| Formula | Space group | Case | Theory | Volume [Å³ per atom] | measured |
|---|---|---|---|---|---|
| monoclinic HfNbN2 | Cm | -1% biaxial strain parallel to (001) | PET-MAD-S 1.6 (machine-learned potential) | 11 | - |
| Cd3SSe2 | I4/mmm | - | DFT-PBEsol | 22 | - |
| tetragonal LaCuOS | P4/nmm | +2% biaxial strain parallel to (001) | DFT-PBEsol | 17 | unstrained LaCuOS (P4/nmm): volume = 17.00 Å³/atom (diffraction) |
| hexagonal Ti3Co3GeSi2 | P-62m | - | AM05 | 13 | - |
| hexagonal W2CGe | P63/mmc | - | MACE-MPA-0 (machine-learned potential) | 13 | - |
| rhombohedral HfV4C2N3 | R3m | at p = 8 GPa | PET-MAD-S 1.6 (machine-learned potential) | 9 | - |
| HgCdSeTe | Pmm2 | - | DFT-PBEsol | 31 | - |
| orthorhombic ordered In0.625Al0.375N | Cmm2 | - | DFT-PBEsol | 13 | - |
| orthorhombic MnFe2Ni3 | Pmma | uniaxial strain ε = +1.5% along [001] | PET-OMat-S (machine-learned potential) | 11 | - |
| tetragonal ordered Al0.25In0.25Ga0.5As | P-4m2 | uniaxial strain ε = -1.5% along [110] | MACE-MPA-0 (machine-learned potential) | 25 | - |
| TaNbP4 | Cm | +1.2% uniaxial strain along [100] | DFT-PBEsol | 16 | - |
| tetragonal Fe6PtCo | P4/mmm | - | PET-OMat-S (machine-learned potential) | 12 | - |